tetragonal PdNbO₄ [I4/mcm, tetragonal]
functional: DFT (r2SCAN)
largest site-resolved magnetic moment: 0.39 Bohr magnetons
saturation magnetization: 0.00 T
FM stabilisation energy against the most favourable competing order: -22 meV per magnetic atom

FeGa2S5 [Pmn21]
functional: r²SCAN+rVV10
largest site-resolved magnetic moment: 3.20 Bohr magnetons
saturation magnetization: 0.00 T
FM stabilisation energy against the most favourable competing order: -167 meV per magnetic atom

rhombohedral In₂WO₃ [R-3, rhombohedral]
functional: DFT (r2SCAN)
magnetic moment per atom: 0.00 μB/atom

Fe2Se3 [Cmc21]
functional: DFT (r2SCAN)
maximum altermagnetic spin splitting: 0.20 eV
mean altermagnetic band splitting: 0.033 eV
energy of the lowest non-altermagnetic order relative to the lowest altermagnetic order: 15.6 meV per magnetic atom

orthorhombic Sc₂GeSe₅ [Pmm2, orthorhombic]
functional: r²SCAN+rVV10
volume: 24.4 Å³ per atom

tetragonal MoFe₃Al₆Si₂ [P4/mmm, tetragonal], (110) surface
functional: DFT (r2SCAN)
surface energy per unit area: 1.58 J/m²

CoNi7 [Im-3m], double counting: fixed, bands: r2scan, kelvin: 600
functional: r²SCAN+DMFT at 600 K with a fixed double counting
proportion of states on the magnetic ions at the poorer edge of the DMFT band gap, defined as 0 if the gap is absent or set by a broad band: 0.00 %
DMFT average long-lived local moment per Co atom: 1.26 Bohr magnetons

ScSn2SbS6 [P21]
functional: HSE06+D3
magnetic moment per atom: 0.00 μB/atom

monoclinic V₃Mn₃C₄ [C2/m, monoclinic]
functional: DFT (r2SCAN)
magnetic moment per atom: 0.00 μB/atom

monoclinic SrSc₂SiO₆ [C2/c, monoclinic]
functional: DFT (r2SCAN)
magnetic moment per atom: 0.00 μB/atom

Mn4Ge [C2/m]
functional: DFT (r2SCAN)
modulus of elasticity in shear: 47 GPa
Young's modulus of elasticity: 117 GPa

tetragonal Fe₂Rh₃Si [P4/mmm, tetragonal]
functional: DFT (r2SCAN)
density: 9.46 g cm⁻³
E_compound − E_competing phases: 70 meV atom⁻¹
E_coh: 5.47 eV/atom
total DOS at the Fermi energy: 0.48 per eV per atom

Co2InAlO6 [P-1]
functional: r²SCAN+U
calculated minimum vertical gap between the valence and conduction bands: 1.61 eV

orthorhombic AgGa [Pnma, orthorhombic], no spin
functional: DFT (r2SCAN)
volume: 17.4 Å³ per atom
measured: AgGa (Pm-3m): volume = 15.94 Å³/atom (diffraction)

rhombohedral antimony arsenide [R-3m, rhombohedral]
functional: r²SCAN+D4
volume: 28.1 Å³ per atom

orthorhombic Cs₂LaF₅ [Pnma, orthorhombic]
functional: PBE0
calculated minimum vertical gap between the valence and conduction bands: 9.25 eV
density: 4.66 g cm⁻³
E_compound − E_competing phases: -16 meV atom⁻¹